antiperovskite OSnSr3, -1% equibiaxial strain in (001)
functional: r²SCAN
power reflection coefficient at 589 nm: 33.52 %
real part of the complex refractive index at 589 nm: 3.209
absorption index k at 589 nm: 1.262
real part of the complex refractive index at 193 nm: 1.039
absorption index k at 193 nm: 1.418

In6GaAs7 (indium gallium arsenide) (space group #146)
functional: SevenNet-l3i5+D3(BJ) (machine-learned potential)
modulus of rigidity (Hill average): 22.40 GPa
E_VRH: 59.28 GPa
elastic tensor component C11: 88.71 GPa
elastic tensor component C12: 41.05 GPa
elastic tensor component C13: 37.61 GPa
elastic tensor component C33: 92.39 GPa

Ba2ZnN2 (barium zinc nitride) (space group #139)
functional: PET-OMAD-S (machine-learned potential)
mean atomic volume: 21.9 Å3/atom
experiment: volume 22.51 Å³/atom (diffraction)

Ti-Co-Ni compound TiCo3Ni5 (space group #44)
functional: r²SCAN
remark: doubtful
formation energy per atom: -0.12 eV/atom

GeO5PbTi (space group #15), pressure: 4 GPa
functional: r²SCAN
volume change: -3.007 %

LaMnNP (space group P4/nmm), no spin
functional: GGA-PBEsol
mean atomic volume: 14.4 Å3/atom

YAlSi2 (yttrium aluminum silicide) (space group #164)
functional: PET-OMat-S (machine-learned potential)
remark: without LO-TO splitting
highest optical phonon frequency at Γ: 382 1/cm

Rb2NaP (space group P63/mmc)
functional: GGA-PBEsol
mean atomic volume: 33.0 Å3/atom

C2HfN5Nb6 (space group #44)
functional: r2SCAN+SOC
remark: doubtful: it includes the strain energy of another functional's geometry
formation energy per atom: -1.11 eV/atom

Al2Ga2NP3 (space group #8), +1% equibiaxial strain in (100)
functional: GFN1-xTB (tight binding)
strain energy: 1.937 meV/atom
mean in-plane normal stress in the tension-positive convention: 1.564 GPa

Pb2Se3 (space group R-3c)
functional: GFN1-xTB (tight binding)
mean atomic volume: 27.5 Å3/atom

Co-Rh-Ni compound Co4RhNi (space group #187)
functional: PET-OMat-S (machine-learned potential)
mean atomic volume: 11.5 Å3/atom

Cu-Sn compound Cu3Sn (space group #194), shear strain of +4.5% between the [0001] and [11-20] directions
functional: v2-sregTM
DOS within ~0.2 eV of EF: 0.287 states/eV per atom

FePSb (space group #31), cell parameters taken from RuSbP
functional: r²SCAN
DOS within ~0.2 eV of EF: 0.235 states/eV per atom
modulus of rigidity (Hill average): 82.13 GPa
E_VRH: 183.9 GPa
Poisson's ratio (Hill): 0.120
longitudinal sound speed in the polycrystalline material: 5.431 km/s
aggregate shear-wave velocity VS: 3.570 km/s

Ni-V-Al compound Ni2VAl (space group #225)
functional: GGA-PBEsol
calculated bandgap energy: 0.00 eV
experiment: band gap 0 eV (Heusler, a metal, no gap)

ordered Sn0.25Ge0.75Se0.75Te0.125S0.125 (space group #44)
functional: BLYP
remark: doubtful: it includes the strain energy of another functional's geometry
formation energy per atom: -0.19 eV/atom

Co3NiS4Se4 (space group #12)
functional: RPA@r2SCAN
formation energy per atom: -0.32 eV/atom

Cu-In compound Cu2In5 (space group #12)
functional: OFR2
remark: doubtful: it includes the strain energy of another functional's geometry
formation energy per atom: 0.10 eV/atom

Au7Ge (space group Fm-3m)
functional: GGA-PBEsol
formation energy per atom: 0.04 eV/atom

As2Fe3O8 (space group #2), +2% (001) biaxial strain, out-of-plane dimension fixed
functional: HSE
net magnetic moment μ: 0.92 Bohr magnetons per atom

Pd-Ni-Ag compound Pd9NiAg2 (space group #123), -3% equibiaxial strain in (001)
functional: WC
remark: doubtful: the k-mesh, or the interpolation on it, may be too coarse
largest atomic spin magnetic moment: 0.771 Bohr magnetons

Ta-W compound Ta3W (space group #71), shear strain of +1.8% between the [100] and [010] directions
functional: GGA-PBEsol
DOS within ~0.2 eV of EF: 0.935 states/eV per atom
average Fermi velocity: 5.064 10⁵ m/s
strain energy: 1.031 meV/atom
shear component of the stress tensor: 1.115 GPa

C4H5N3O2 (space group #1), uniaxial [010] strain of +2%
functional: HSE06+D3
effective mass of electrons: 2.75 m_e

Sc3S (space group Cmcm), -3% uniaxial strain along [010]
functional: MACE-MPA-0 (machine-learned potential)
strain energy: 3.690 meV/atom
uniaxial tensile stress (negative in compression): -2.064 GPa